Simulation summary

PBE0 run on K2SO4 (space group Pnma) finished: theoretical smallest direct gap = 7.92 eV
revPBE run on Ti4Ni2O (space group Fd-3m) finished: local spin moment on Ti = 0.17 μ_B, local spin moment on Ni = 0.09 μ_B
DFT-LDA run on anosovite-type Ta3N5 finished: volume per atom = 12.4 Å^3/atom [observed: volume = 12.82 Å³/atom (diffraction)]
r2SCANh run on Ag2MoI4O14 (space group C2/c) finished: lattice constant a = 12.603 Å, unit-cell parameter b = 5.689 Å, c lattice constant = 17.516 Å, angle between the a and c axes = 99.28 °
r2SCAN meta-GGA run on melilite-type Ca2MgSi2O7, on the r2SCAN+rVV10 structure (remark: of the electrons alone, at long wavelengths) finished: index of refraction (n) = 1.66, birefringence = 0.00819 [observed: refractive index = 1.63 (akermanite, at 589 nm, single value for birefringent crystal), size of the birefringence = 0.006 (åkermanite)]
SCAN run on CuAl2O4 (space group Fd-3m) (remark: in its own antiferromagnetic order) finished: magnetic moment per atom = 0.00 μB per atom
OFR2 run on LuSi (space group Cmcm) finished: E_f = -0.82 eV per atom
r2SCAN meta-GGA run on Cs2HfF6 (space group P-3m1) (remark: the highest of several in any direction) finished: longitudinal optical phonon frequency at the Γ point = 540 cm^-1